Computed values

With DFT-PBEsol, we obtain for trigonal Al1 Ga2 N3 in No. 156 (biaxially strained by +1% in the (0001) plane) a calculated band gap E_g of 2.23 eV. As measured, Al1 Ga2 N3 (alloy, P63mc) has a band gap of 4.09 eV (film, photoluminescence peak).
With B3LYP, we obtain for rhombohedral Li1 N2 Na1 O6 in No. 148 a calculated band gap E_g of 5.28 eV.
With DFT-r2SCAN, we obtain for tetragonal Hf1 Mo1 N4 Ti2 in No. 119 (in the HfZrTi2N4 lattice) a calculated band gap E_g of 0.00 eV.
With DFT (LDA), we obtain for cubic Hg1 Te4 Zn3 in No. 215 a calculated band gap E_g of 0.51 eV.
Calculations on tetragonal O1 S1 Zn2 in No. 115 with DFT (LDA) yield a calculated band gap E_g of 0.46 eV. In experiments on ZnO0.5S0.5 (alloy), the band gap is 2.6 eV (films by pulsed laser deposition and ALD).
Calculations on rocksalt SrS (external pressure of 8 GPa) with GW (G₀W₀@LDA) yield a calculated band gap E_g of 3.71 eV. Experimentally, SrS (Fm-3m) at ambient pressure has a band gap of 4.32 eV (an indirect gap, at an unstated temperature).
With DFT-r2SCAN, we obtain for rhombohedral LaAlO3 (+1% (0001) biaxial strain, out-of-plane dimension fixed) a calculated band gap E_g of 4.60 eV. Measurements on unstrained LaAlO3 (perovskite, R-3c) find a band gap of 5.6 eV.
With DFT (LDA), we obtain for trigonal C1 Hf1 N1 W1 in No. 156 (in the NbWCN lattice) a calculated band gap E_g of 0.00 eV.
Calculations on cubic Cu2 O1 in No. 224 (external pressure of 20 GPa) with GW (G₀W₀@PBE) yield a calculated band gap E_g of 0.66 eV. Experimentally, Cu2 O1 (Pn-3m) at ambient pressure has a band gap of 2.1 eV (298 K).
Calculations on rhombohedral Ga1 N4 Sc1 Y2 in No. 166 (in the Y2ScInN4 lattice) with DFT-PBE yield a calculated band gap E_g of 0.69 eV.
Calculations on Ga1 N1 (+1.5% (0001) biaxial strain, out-of-plane dimension fixed) with HSE06@PBE yield a calculated band gap E_g of 2.95 eV. Experiment gives unstrained Ga1 N1 (hexagonal, P63mc) a band gap of 3.44 eV (298 K).
Calculations on trigonal Ag2 Pb1 S2 in No. 164 with DFT-HSE06 (remark: doubtful: the step to a band edge, which was taken from another method's bands, may not hold here) yield a calculated band gap E_g of 1.01 eV.
With DFT-HSE06, we obtain for hexagonal LaCl3 in P63/m (-4.5% biaxial strain in the (0001) plane) a calculated band gap E_g of 6.00 eV. Experimentally, unstrained LaCl3 (P63/m) has a band gap of 7.0 eV.
With DFT-PBEsol, we obtain for tetragonal Al2 P1 Sb1 in No. 115 (+2% [100] uniaxial strain) a calculated band gap E_g of 0.44 eV.
With DFT-PBEsol, we obtain for L11 PtCu (biaxially strained by +2% in the (0001) plane) a calculated band gap E_g of 0.00 eV.
With DFT-PBEsol, we obtain for O1 Zn1 (-1.5% (0001) biaxial strain, out-of-plane dimension fixed) a calculated band gap E_g of 0.74 eV. In the lab, unstrained O1 Zn1 (P63mc) shows a band gap of 3.37 eV (300 K).